According to LDA, SrBaNb2O6 (No. 123) has a lattice parameter along the a axis of 5.692 angstrom and a lattice constant c of 4.013 angstrom.
At the r²SCAN level, the (10-10) surface of wurtzite AlN (P63mc) (10.8 Å film) shows a valence band maximum below the vacuum level of 5.86 eV. In the lab, AlN (P63mc) shows an ionisation energy of 9.5 eV (air-exposed epitaxial film, unchanged after sputter and anneal, synchrotron ARUPS).
At the rSCAN level, the (110) surface of CsCl-type LiAg (film thickness 6.7 Å) (remark: doubtful: it includes the strain energy of another functional's geometry) shows a specific surface energy of 0.67 J/m².
At the LDA (VWN) level, an atomically thin sheet of 1T-niobium disulfide (3 monolayers) shows a computed electronic band gap of 0.00 eV. In experiments on bulk NbS2 (P63/mmc), the band gap is 0 eV (a metal, no gap).
At the rev-vdW-DF2 level, zirconium-site tantalum in ZrTi2 (No. 187) (1 out of 12) (remark: doubtful: it includes the strain energy of another functional's geometry) shows a substitution energy of 0.19 eV.
At the GGA-PBEsol level, a neutral vacant aluminum site in Mg2AlNbO6 (No. 146) (40 atoms/cell) shows a M_tot per cell of 3 μ_B and a maximum atom-resolved spin moment of 0.443 μ_B.
At the WC level, aluminum-site cadmium (next to 6 Al, 2 Ir and 6 Pt) in IrPt2NiAl4 (No. 25) (Cd doping level: 25%) shows an electronic density of states near the Fermi level (within about 0.4 eV) of 0.349 states/eV per atom.
At the PBE+D2 level, Ga5Al3N3Sb5 (No. 156) (remark: doubtful: it includes the strain energy of another functional's geometry) shows a formation energy per atom of 0.07 eV per atom.
According to PBE+D3(BJ), Cl substituting for S (site 3 of 3) in Hf2S3Se (P3m1) (1 in 12) has a substitution energy of -0.02 eV.
At the r²SCAN level, the (010) surface of scotlandite (lead sulfite) (film thickness 5.3 Å) shows a valence band maximum below the vacuum level of 6.39 eV.
According to GGA-PBEsol, tin-site germanium in LiNbO3-type manganese metastannate (1 out of 8) has a M_tot per cell of 0.049 μ_B and a maximum atom-resolved spin moment of 3.915 μ_B.
According to GGA-PBE, neutral lithium in an interstitial position in ordered Al0.25Ga0.75Sb (No. 215) (32 atoms/cell) has a maximum atomic displacement in the host lattice of 0.092 angstrom.